Q: What does DFT-r2SCAN give for WNb3O5 (Amm2)?
A: The G-modulus is 122 GPa and the tensile modulus is 312 GPa.

Q: What does DFT-r2SCAN give for the (01-18) surface of CsK8Br (R-3m)?
A: The workfunction is 2.2 eV.

Q: What does the Bethe-Salpeter equation (on r2SCAN's bands) give for TaSbO4 (Pna21)?
A: The BSE-calculated electron–hole binding energy of the lowest-lying spin-singlet exciton is 0.318 eV, the first bright exciton energy above S1 is 0.000 meV, the offset above S1 of the lowest singlet exciton that is not optically dark is 0.000 meV, the total oscillator strength f_tot of the first bright exciton is 0.37 per nm³, the oscillator strength f of the lowest-energy bright exciton, maximized over light polarization is 1.1 per nm³ and the energy of the lowest singlet exciton relative to the lowest triplet is 229.1 meV.

Q: What does r2SCAN+U give for CuDy2KO4 (P6_3/mmc) (remark: 4f moments left out)?
A: The total magnetic moment per atom is 0.0 μB per atom.

Q: What does DFT-r2SCAN give for TaTi2Gd5O14 (P1)?
A: The computed Eg is 3.4 eV.

Q: What does a model fitted to full electron-phonon transport (PBEsol, on bands fitted to HSE06's, with spin-orbit coupling) give for SnKSb (P6_3mc) (carriers: electrons)?
A: The n-type PF_max (averaged over directions, model fitted to full electron-phonon matrix elements) is 40 μW/(cm K²).

Task: estimate the DFT-HSE06 result for Rb2SeHI (R3m).
Answer: computed min. direct gap 4.17 eV and computed electronic band gap Eg with SOC included 4.00 eV

Task: estimate the r2SCAN+U result for PtNiHgO4 (P4_122).
Answer: G-modulus 36 GPa and tensile modulus 100 GPa

Q: What does DFT-r2SCAN give for TaZrN (P4/nmm)?
A: The crystal density is 10.95 g/cm^3, the formation energy ΔEcp relative to the most competing phases is 33 meV per atom, the E_coh is 7.42 eV atom⁻¹ and the total DOS at the Fermi energy is 0.47 per eV per atom.

Q: What does DFT-r2SCAN give for SnY3N4 (Pm-3m)?
A: The bulk elastic modulus is 156 GPa.

Task: estimate the DFT-PBEsol result for PdRh2NiY4(02-21) surface (R-3m) (no spin).
Answer: workfunction 3.1 eV

Task: estimate the r2SCAN's bands fitted to HSE06's (with spin-orbit coupling) result for WInO4 (C2/m) (temperature: 600, bands: hse06, carriers: holes, doping: 19).
Answer: energy gap Eg of the band structure used, at the HSE06+SOC level 1.80 eV

Q: What does DFT-r2SCAN give for InIr3B (Pm-3m)?
A: The crystal density is 16.44 g/cm^3, the formation energy ΔEcp relative to the most competing phases is 106 meV per atom, the E_coh is 6.12 eV atom⁻¹ and the total DOS at the Fermi energy is 0.44 per eV per atom.

Q: What does optB86b-vdW give for GaSe (P-6m2)?
A: The V/N is 25 Å³ per atom.
In the lab, it shows a volume of 24.14 Å³/atom (diffraction).

Q: What does G0W0 with spin-orbit coupling give for ZnC2 (P4_2/mnm)?
A: The computed Eg is 4.6 eV.

Q: What does DFT-r2SCAN give for LuNaO2(10-14) surface (R-3m)?
A: The ionisation energy is 4.5 eV.

Q: What does DFT-r2SCAN give for Zn2MgCaO4 (Pmn2_1)?
A: The crystal density is 4.14 g/cm^3, the formation energy ΔEcp relative to the most competing phases is 78 meV per atom and the E_coh is 4.55 eV atom⁻¹.

Q: What does DFT-r2SCAN give for Ga2PdLi (Fm-3m)?
A: The r2SCAN resistivity of a square wire of width 8 nm at 300 K is 21.3 uOhm cm.

Task: estimate the phonons alone in r2SCAN, at 300 K result for AlB2-type ZrB2 (P6/mmm) (spin-orbit: if heavy).
Answer: phonon-limited electrical resistivity at 300 K (r2SCAN, including any spin-orbit correction) 5.16 uOhm cm and conduction-electron mean free path at 300 K calculated with r2SCAN plus any correction for spin-orbit interaction 47.2 nm

Q: What does r2SCAN+U, harmonic give for Ta4Cu2O11 (C2/c) (element: Cu)?
A: The lowest optical phonon frequency at Γ from r2SCAN+U (negative if imaginary) is 28 cm⁻¹, the highest Γ-point phonon frequency without LO-TO splitting (r2SCAN+U) is 902 cm⁻¹, the wavenumber of the softest cell-doubling mode from r²SCAN+U (negative when imaginary) is -26 cm⁻¹, the largest imaginary phonon frequency (r2SCAN+U, reported as negative, 0 if none) is -26 cm⁻¹ and the highest r2SCAN+U phonon frequency is 902 cm⁻¹.

Q: What does DFT-r2SCAN give for SnV2C MAX phase (P6_3/mmc)?
A: The formation energy per atom is -0.4 eV atom⁻¹.

Q: What does r2SCAN+rVV10 give for CsGeH3 (R3m)?
A: The bulk elastic modulus is 13 GPa.

Q: What does phonons alone in r2SCAN, at 300 K give for Ni2AlSi3 (R3m)?
A: The conduction-electron mean free path at 300 K calculated with r2SCAN plus any correction for spin-orbit interaction is 28.8 nm and the resistivity due to electron-phonon scattering at 300 K is 5.60 uOhm cm.

Task: estimate the G0W0@r2SCAN result for α-ZnP2O6 (start: r²SCAN).
Answer: smallest vertical quasi-particle gap at the G₀W₀ level with an r²SCAN reference 8.64 eV and lowest direct bandgap relative to the fundamental bandgap (one-shot GW from r2SCAN) 0.09 eV